Simulation summary

compound & space group & case & method & remark & theoretical smallest direct gap [eV] & observed \\
\hline
monoclinic HfSn$_{2}$GeO$_{8}$ & Cm & - & rSCAN & - & 2.788 & - \\
rhombohedral SnGeSi$_{6}$ & R3m & biaxially strained by +2.4% in the (0001) plane & DFT (PBE) & - & 0.296 & - \\
KI & P63/mmc & at 2 GPa & GW (G0W0 from PBE) & - & 6.026 & KI (rocksalt, Fm-3m) at ambient pressure: band gap = 6.2 eV \\
wurtzite InP & - & uniaxially strained by +0.8% along [1$\bar{1}$00] & DFT (PBE) & - & 0.385 & InP (P63mc): band gap = 1.42 eV (nanostructure, 300 K, photoluminescence) \\
orthorhombic W$_{2}$GeSiO$_{8}$ & Imm2 & - & revTPSS & doubtful: the gap is so narrow that the bands may be crossed or inverted & 0.169 & - \\
LiAlO2 & P3m1 & - & GW (G0W0 from PBEsol) & - & 4.338 & - \\
Ga5AlN6 & Cm & +0.8% biaxial strain in the (001) plane & DFT (PBEsol) & - & 2.149 & - \\
hexagonal InGaSe$_{2}$ & P6$_{3}$mc & - & GW (G0W0 from PBE) & - & 1.156 & - \\